Computed values

Within DFT (PBE), the Nb_Hf defect in Hf2Au (space group I4/mmm) (10% Nb) is found to have an a-axis lattice constant of 3.245 Å, a c-axis length of 11.65 Å, an average of the 12 shortest interatomic distances from the doping site of 3.084 Å and a per-atom volume change ΔV/V0 of -0.963 %.
Within DFT (PBE), TiCr3Fe4S8 (space group P-3m1) (remark: not the ground state; doubtful) is found to have an electronic DOS in a window of about ±0.4 eV centered on the Fermi energy of 0.721 states/eV per atom and a largest on-site spin moment of 2.851 μ_B.
SnNbVS6 (space group Cm) was studied in DFT (r2SCAN) (remark: doubtful: it includes the strain energy of another functional's geometry), where its heat of formation equals -0.9 eV/atom.
NbTaSi2 (space group Amm2) was studied in DFT (PBE), where its a-axis lattice constant equals 7.993 Å, its lattice constant b equals 3.260 Å, its c-axis length equals 4.935 Å, its ρ equals 8.522 g cm⁻³, its nearest-neighbor distance averaged over all atoms equals 2.663 Å and its minimum atomic pair distance r_min equals 2.660 Å.
Within PET-OMat-S (machine-learned potential), the (311) surface of cubic magnesium germanide (17.3 Å film) is found to have a surface energy per unit area of 1.0 J m-2.
The (110) surface of LaPt2Si2 (space group P4/nmm) (6.4 Å film) was studied in PET-MAD-S 1.6 (machine-learned potential), where its surface energy per unit area equals 1.3 J m-2.
Within DFT-LDA, M'-yttrium tantalate (space group P2/c) is found to have a calculated Eg of 3.9 eV. In the lab, it shows an optical gap of 5.1 eV (at an unstated temperature, from absorption and luminescence, on a powder).
Within rev-vdW-DF2, NbMo3Se5Te3 (space group P3m1) is found to have an electronic DOS in a window of about ±0.4 eV centered on the Fermi energy of 0.259 states/eV per atom, a spin polarization near the Fermi level of -1.79 % and a largest on-site spin moment of 0.073 μ_B.